Simulation summary

When orthorhombic CaIrPd (Imma) is calculated with DFT-r2SCAN, the room-temperature resistivity is 16.4 μΩ cm.

We ran DFT-r2SCAN on V2In (I4/mmm) and found that its room-temperature resistivity is 16.4 μΩ cm.

When Y2N (R-3m) is calculated with DFT-PBEsol, the room-temperature resistivity is 38.7 μΩ cm.

When LaCuAuAg (R3m) is calculated with DFT-PBEsol, the room-temperature resistivity is 29.9 μΩ cm.

We ran DFT-r2SCAN on Zr2AlC MAX phase (P63/mmc) and found that its room-temperature resistivity is 22.8 μΩ cm.

We ran DFT-r2SCAN on rhombohedral SrNiCuAl (R3m) and found that its room-temperature resistivity is 11.9 μΩ cm.

When hexagonal TaAu3 (P63/mmc) (at the lattice parameters of TaRh3) is calculated with DFT-PBEsol, the room-temperature resistivity is 49.3 μΩ cm.

When MoAlSi (Fdd2) (on the lattice of TaAlSi) is calculated with DFT-PBEsol, the room-temperature resistivity is 42.3 μΩ cm.

When orthorhombic PdCd (Pmma) (at the lattice parameters of PdAg) is calculated with DFT-PBEsol, the room-temperature resistivity is 2.8 μΩ cm.

When rhombohedral Ta2CAs (R3m) is calculated with DFT-PBEsol, the room-temperature resistivity is 19.9 μΩ cm.

We ran DFT-r2SCAN on rhombohedral HfTa2VC3 (R3m) (remark: doubtful) and found that its room-temperature resistivity is 163.4 μΩ cm.

When orthorhombic TaTiN2 (Cmc21) is calculated with DFT-PBEsol, the room-temperature resistivity is 27.0 μΩ cm.

When tetragonal Rh3CuAl2 (P4/mmm) is calculated with DFT-PBEsol, the room-temperature resistivity is 8.8 μΩ cm.

We ran DFT-PBEsol on Ti2Ru3Al (Cmmm) and found that its room-temperature resistivity is 13.0 μΩ cm.

We ran DFT-r2SCAN on orthorhombic SrRh2B2 (Fddd) and found that its room-temperature resistivity is 37.1 μΩ cm.

We ran DFT-PBEsol on trigonal VW (P-3m1) ((3,3) superlattice) and found that its room-temperature resistivity is 8.1 μΩ cm.

Experimentally, unstrained Ti2InC (P63/mmc) has a resistivity of 20 μΩ cm (polycrystal, 295 K). When Ti2InC (P63/mmc) (+3.6% biaxial strain in the (10-10) plane) is calculated with DFT-r2SCAN, the room-temperature resistivity is 15.1 μΩ cm.

When orthorhombic ordered Hf0.5Zr0.5Ga (Amm2) is calculated with DFT-PBEsol, the room-temperature resistivity is 24.0 μΩ cm.

We ran DFT-r2SCAN on TiV5Sb2 (P-4m2) and found that its room-temperature resistivity is 96.6 μΩ cm.

When ScZrNi4Ga2 (P-6m2) is calculated with DFT-r2SCAN, the room-temperature resistivity is 27.1 μΩ cm.

When hexagonal Ta2Nb3CN4 (P-6m2) is calculated with DFT-r2SCAN, the room-temperature resistivity is 26.0 μΩ cm.

We ran DFT-PBEsol on cubic MoNiAl2 (Fm-3m) ((001) biaxial strain, ε = +1%) and found that its room-temperature resistivity is 31.6 μΩ cm.

We ran DFT-r2SCAN on CaPdAuZn (R3m) and found that its room-temperature resistivity is 10.5 μΩ cm.

When L12 ZrPt3 is calculated with DFT-r2SCAN, the room-temperature resistivity is 11.2 μΩ cm.